compound, space group, case, method, remark, result, experiment
RbBrCl2, P63/mmc, "Se substituting for Br, 1 in 8", DD-RSH-CAM, doubtful, calculated widest gap in the density of states around E_F 4.012 eV, -
monoclinic Bi2Se3O10, C2/c, "point defect Te_Bi, 1 in 4", r²SCAN, doubtful, calculated widest gap in the density of states around E_F 1.528 eV, -
Mg2Cd3S5, R3m, "Ag substituting for Mg (site 1 of 2), 1 in 8", HSE, "doubtful: a hybrid seldom loses a moment, so this one has probably kept a false state from its start", calculated widest gap in the density of states around E_F 2.452 eV; calculated E_gap (HOMO-LUMO) 0.000 eV; net spin magnetisation per cell 0.000 μB; largest atomic spin magnetic moment 0.000 μB, -
rhombohedral K2NaSbCl6, R3, "neutral point defect Cl_i, 30-atom cell", RS-DDH, -, calculated widest gap in the density of states around E_F 2.978 eV; calculated E_gap (HOMO-LUMO) 2.182 eV; net spin magnetisation per cell 1 μB; largest atomic spin magnetic moment 0.218 μB, -
2H-ScCuO2, P63/mmc, "In substituting for Cu, 1 in 8", DD-r²SCANH, -, calculated widest gap in the density of states around E_F 1.939 eV; calculated E_gap (HOMO-LUMO) 1.939 eV, undoped ScCuO2 (phase not stated): optical gap = 3.3 eV
tetragonal SrTiO3, I4/mcm, "point defect Cd_Ti, 1 in 8", r²SCAN+rVV10, "doubtful: the moment doesn't fit the electron count, so bands are partly filled on this k-mesh", calculated widest gap in the density of states around E_F 1.898 eV; calculated E_gap (HOMO-LUMO) 0.000 eV, "undoped SrTiO3 (I4/mcm): band gap = 3.2 eV (single crystal, 4.2 K, spectroscopic ellipsometry)"
orthorhombic Ca2Al2O5, Ima2, "point defect Sr_Ca, 1 in 8", HSE, -, calculated widest gap in the density of states around E_F 5.227 eV; calculated E_gap (HOMO-LUMO) 5.227 eV, -
AgAlSnTe4, I-4, "neutral Te vacancy, 35-atom cell", r²SCAN50, -, calculated widest gap in the density of states around E_F 3.084 eV; calculated E_gap (HOMO-LUMO) 3.084 eV, -
MgZn2S3, I-4m2, "As substituting for S (next to 4 Zn), 6.67% As", revPBE0, -, calculated widest gap in the density of states around E_F 2.060 eV; calculated E_gap (HOMO-LUMO) 1.562 eV; net spin magnetisation per cell 1 μB; largest atomic spin magnetic moment 0.311 μB, -
monoclinic PbTi3O7, P21/m, -, vdW-DF2, -, calculated widest gap in the density of states around E_F 2.036 eV; calculated E_gap (HOMO-LUMO) 2.036 eV, -
trigonal Sr3Al3Ge2SbO14, P321, "point defect Ag_Sr, 1 in 6", HSE, -, calculated widest gap in the density of states around E_F 3.627 eV; calculated E_gap (HOMO-LUMO) 1.435 eV; net spin magnetisation per cell 1 μB; largest atomic spin magnetic moment 0.469 μB, -
monoclinic CsGaS3, P21/c, "neutral point defect V_Ga, 40-atom cell", GW (G₀W₀@r²SCAN), -, calculated widest gap in the density of states around E_F 2.272 eV; calculated E_gap (HOMO-LUMO) 1.629 eV, "undoped CsGaS3 (P21/c): band gap = 2.78 eV (powder, optical absorption edge)"
triclinic La2W2O9, P-1, -, HSEsol, -, calculated widest gap in the density of states around E_F 4.428 eV; calculated E_gap (HOMO-LUMO) 4.428 eV, -
Pb8S5Se3, P-1, "neutral S vacancy (site 2 of 3), 32-atom cell", M05-2X, -, calculated widest gap in the density of states around E_F 1.886 eV; calculated E_gap (HOMO-LUMO) 1.886 eV, -
orthorhombic Al7As4Sb3, Imm2, "neutral point defect Sb_As (site 1 of 2), 70-atom cell", r²SCAN, -, calculated widest gap in the density of states around E_F 1.081 eV; calculated E_gap (HOMO-LUMO) 1.081 eV, "Al7As4Sb3 (alloy, F-43m): band gap = 1.64 eV (film, photocurrent spectrum)"
rhombohedral Ba2LaTaO6, R-3, "point defect Sc_Ta, 1 in 4", r²SCAN0, -, calculated widest gap in the density of states around E_F 4.609 eV; calculated E_gap (HOMO-LUMO) 0.000 eV; net spin magnetisation per cell 2 μB; largest atomic spin magnetic moment 0.346 μB, -
Cs2PdTe2, Pbam, "Au substituting for Pd, 1 in 8", LDA, -, calculated widest gap in the density of states around E_F 0.615 eV; calculated E_gap (HOMO-LUMO) 0.000 eV, -
BiSeBr, -, "neutral point defect V_Br in a sheet, 36-atom cell", r²SCAN, -, calculated widest gap in the density of states around E_F 1.120 eV; calculated E_gap (HOMO-LUMO) 0.357 eV, -
orthorhombic Zn2VO4, Imma, -, HSE, -, calculated widest gap in the density of states around E_F 2.710 eV; calculated E_gap (HOMO-LUMO) 2.710 eV; largest atomic spin magnetic moment 0.860 μB, -
AcZn2VN4, I-42m, "neutral N vacancy, 32-atom cell", r²SCAN+rVV10, -, calculated widest gap in the density of states around E_F 0.970 eV; calculated E_gap (HOMO-LUMO) 0.000 eV, -
GeSi11, R3, "neutral Si-on-Ge antisite, 48-atom cell", HSE, -, calculated widest gap in the density of states around E_F 0.950 eV; calculated E_gap (HOMO-LUMO) 0.950 eV, -
rhombohedral WMoSe4, R3m, "neutral point defect V_Mo, 24-atom cell", HSEsol+SOC, -, calculated widest gap in the density of states around E_F 0.548 eV; calculated E_gap (HOMO-LUMO) 0.052 eV, "Mo0.5W0.5Se2 (monolayer, P63/mmc): optical gap = 1.57 eV (monolayer, 300 K, photoluminescence)"
scheelite SrWO4, I41/a, -, LAK, -, calculated widest gap in the density of states around E_F 5.236 eV; calculated E_gap (HOMO-LUMO) 5.236 eV, -
wurtzite ZnS, -, "B-for-Zn substitution, 1 in 18", HSE, -, calculated widest gap in the density of states around E_F 2.966 eV; largest atomic spin magnetic moment 0.073 μB, "undoped ZnS (2H, P63mc): band gap = 3.91 eV (2 K, gap at Gamma)"